Simulation summary

tetragonal NiVC [P4_2/mmc] by DFT (r2SCAN) -> volume 10.3 Å³ per atom
trigonal GaRhMn (01-11) [P3m1] by DFT (r2SCAN) -> surface energy 1.62 J/m²
tetragonal MnV2Ti5C8 [I4/mmm], double counting: fixed, bands: pbesol, kelvin: 600 by PBEsol+DMFT at 600 K with a fixed double counting, paramagnetic -> paramagnet's gap by DMFT 0.0 eV, mass enhancement by DMFT 2.56, electronic heat capacity coefficient γ by DMFT, per formula unit 53.2 mJ/(mol K²), paramagnet's largest lasting local moment along one axis by DMFT 1.59 μB, largest instantaneous local moment along one axis by DMFT 2.37 μB
orthorhombic MoLaN3 [Pnma], spin-restricted by DFT (r2SCAN) -> volume 13.1 Å³ per atom
Cs5Ca10Br2Cl2F21 [C2/m] by TASK -> calculated excess of the least direct gap over the band gap in TASK 0.00 eV
cubic W4LaO12 [Im-3m] by DFT (r2SCAN) -> magnetic moment 0.00 μB per atom
triclinic ZnMgGe2As3P [P1] by r²SCAN+rVV10 -> calculated band gap 1.04 eV
dolomite-type BaSnB2O6 by hybrid DFT (HSE06) -> calculated band gap 5.73 eV
orthorhombic Zn2OsMn4TcC (010) [Pmmm] by DFT (r2SCAN) -> surface energy 2.02 J/m²
orthorhombic FeSi2 [Pmmn] by DFT (r2SCAN) -> largest atomic moment 0.96 μB, size of the spin polarisation at Fermi level 0.00 %
triclinic Au5Ge2As3 [P-1], spin-restricted by r²SCAN+rVV10 -> formation energy -0.04 eV per atom
tetragonal MnW2B2 [P4/mbm] by DFT (r2SCAN) -> volume 10.6 Å³ per atom; vs observed: volume 10.58 Å³/atom (diffraction)
tetragonal GaMn2 [I4/mmm] by PBEsol+DMFT at 600 K with a fixed double counting -> magnetic ions' share of the states at the poorer edge of the gap by DMFT, taken as 0 if there is no gap or a wide band sets it 0.00 %
Ni2C [R-3m] by DFT (r2SCAN) (remark: the magnetic order is undecided) -> largest atomic moment 0.86 μB, magnetisation 0.57 T, size of the spin polarisation at Fermi level 74 %, lead of parallel spins over the best other order 0.0 meV per magnetic atom
orthorhombic Dy2Eu3Si3 [Fmm2] by DFT (r2SCAN) (remark: 4f moments left out) -> magnetic moment 2.86 μB per atom
orthorhombic CrK3H7 [Fmm2] by DFT (r2SCAN) -> bulk modulus 26 GPa
orthorhombic VCa5P4 [Pmc2_1] by DFT (r2SCAN) -> density 2.70 g/cm³, energy above competing phases 54 meV/atom, cohesive energy 4.08 eV/atom, states at Fermi level 0.12 per eV per atom
orthorhombic BeMgSe2 [Pna2_1] by r²SCANh -> formation energy -1.20 eV per atom
SrScZrAs3 [P21/m] by SCAN -> magnetic moment 0.00 μB per atom
orthorhombic RhAg2SiSe5 [Pnma] by r²SCAN+rVV10 -> density 5.99 g/cm³, energy above competing phases 49 meV/atom, cohesive energy 3.74 eV/atom
monoclinic MoPtCu2O6 [P2/c], spin-restricted by DFT (r2SCAN) -> density 6.33 g/cm³, cohesive energy 4.74 eV/atom
orthorhombic Sr5P2O2 [Cmmm] by DFT (r2SCAN) -> magnetic moment 0.00 μB per atom
tetragonal CuNbSiSb [P4/nmm] by r²SCAN+rVV10 -> magnetic moment 0.00 μB per atom
Lu4TiN5 [I4/m] by DFT (r2SCAN) -> bulk modulus 202 GPa